## RaSnO3 (radium tin oxide) [R-3m]
r2SCAN results
density: 8.14 g/cm³
energy above competing phases: 57 meV/atom
cohesive energy: 4.96 eV/atom

## LaPd5 [P6/mmm], (11-21) surface
PBEsol results
surface energy: 1.5 J/m2

## CHf4O [P21/c]
r2SCAN results
shear modulus: 109 GPa
Young's modulus: 272 GPa

## rock-salt ZrC [Fm-3m]
r2SCAN results
density: 6.56 g/cm³
energy above competing phases: -20 meV/atom
cohesive energy: 7.65 eV/atom
states at Fermi level: 0.13 per eV per atom
expt.: density 6.56 g/cm³ (cubic, theoretical density), cohesive energy 360 kcal/mol

## Ca2ZnP2 [Cmc21]
HSE06 results
calculated band gap: 1.7 eV

## Ca2Bi2Se5 (calcium bismuth selenide) [P-3m1]
vdW-DF-cx results
density: 6.05 g/cm³
energy above competing phases: 16 meV/atom

## LaRuSi3 [I4mm]
r2SCAN results
energy of formation: -0.7 eV/atom

## WMo2NiB3 [Cmcm], gap: HSE06
Meep, on r2SCAN results
mask's difference in best focus between two pitches: 6.2 nm
contrast of the mask's dense lines: 94.8 %

## CuSn2Sb3 (copper tin antimonide) [Cc]
r2SCAN+rVV10 results
energy of formation: 0.0 eV/atom

## Zn5In2S8 (zinc indium sulfide) [P2]
r2SCAN results
density: 4.14 g/cm³
energy above competing phases: 24 meV/atom
cohesive energy: 3.27 eV/atom

## Cu2TiTe3 (copper titanium telluride) [C2/m]
r2SCAN+rVV10 results
density: 6.67 g/cm³
energy above competing phases: -30 meV/atom
cohesive energy: 3.93 eV/atom
states at Fermi level: 0.05 per eV per atom

## Ti3GeO [Cmcm]
PBEsol results
phonon-limited resistivity at 300 K: 52 μΩ cm

## Ag2CdS4Si [I-42m]
r2SCAN results
density: 4.51 g/cm³
energy above competing phases: 14 meV/atom

## thortveitite (O7Sc2Si2), temperature: 300
Boltzmann equation in r2SCAN results
mean lattice thermal conductivity at 300 K by the Boltzmann equation in r2SCAN: 10.05 W/(m K)
lattice thermal conductivity in r2SCAN at 300 K in the worst direction: 9.32 W/(m K)
ratio of the lattice thermal conductivity in r2SCAN at 300 K in the best direction to that in the worst: 1.19
mean width of the phonons, as a share of their frequency, in r2SCAN at 300 K: 1.8 %
share of the lattice thermal conductivity that is tunnelling between modes at 300 K by the Boltzmann equation in r2SCAN: 4.09 %
expt.: thermal conductivity 9.3 W/(m K) (polycrystal, 295 K, steady-state thermoreflectance)

## Zr4Al2S [I-42d], (103) surface
r2SCAN results
surface energy: 1.5 J/m2

## Sc5Si6 (scandium silicide) [Cmmm]
r2SCAN+rVV10 results
bulk modulus: 108 GPa

## NbGeAs [P4/nmm]
Meep, on r2SCAN results
wire-grid extinction ratio at 365 nm: 52.1 dB
wire-grid transmittance at 365 nm: 56 %

## Bi4SnS7 [P-3m1]
HSE06+D3 results
calculated band gap: 0.9 eV

## wurtzite-stannite Cu2GeHgS4 [Pmn21], (010)-oriented surface
r2SCAN results
ionization energy: 5.2 eV

## CdO6Sb2 [P-31m], (0001)-oriented surface
r2SCAN results
surface energy: 0.7 J/m2

## GeSb2Ti4 [I4/mcm]
r2SCAN results
volume: 19 Å³/atom

## Mg2Al2S5 [P-3m1]
HSE06 results
complexity factor of the electrons in HSE06: 4.9
electron mass in HSE06, in the lightest direction: 0.34 mₑ
electron mass in HSE06, in the heaviest direction: 1.48 mₑ
least vertical distance from the electrons' band to the next, near its edge, in HSE06: 0.01 eV
assured complexity factor of the electrons in HSE06: 4.9
assured density-of-states mass of the electrons in HSE06: 1.31 mₑ

## CuNbO3 (copper niobium oxide) [C2/m], (110)-oriented surface
r2SCAN+U results
surface energy: 0.6 J/m2

## InGa2Te3 (indium gallium telluride) [C2/m]
HSE06 results
energy of formation: -0.4 eV/atom

## Nb2VB6 (niobium vanadium boride) [P6/mmm]
r2SCAN results
volume: 9 Å³/atom

## Sr5Nb4O15 (strontium niobium oxide) [P-3m1]
r2SCAN with the gap of HSE06, with independent particles results
highest principal refractive index at 450 nm: 2.22

## KSnSb (potassium tin antimonide) [P63mc]
perturbation theory (r2SCAN) results
electronic permittivity, as AMSET was given it: 9.9

## intermetallic Nb5Ga [Cmmm]
r2SCAN results
bulk modulus: 171 GPa

## intermetallic HgBi2 [P-3m1]
r2SCAN, with independent particles results
film's extinction coefficient k at 365 nm: 3.51
film's refractive index n at 365 nm: 0.71

## Ba5Bi3F (barium bismuth fluoride) [I4/mcm]
HSE06 results
remark: with a line 76% as strong at 69 cm⁻¹
frequency of the strongest Raman line in HSE06: 131 cm⁻¹

## GeLi2PbS4 [I-42m], temperature: 300
PBEsol results
lattice thermal conductivity along c at 300 K by the Boltzmann equation in PBEsol: 0.82 W/(m K)

## AlHoO3 perovskite
r2SCANh, of the electrons alone, at long wavelengths results
birefringence: 0.031
refractive index: 1.923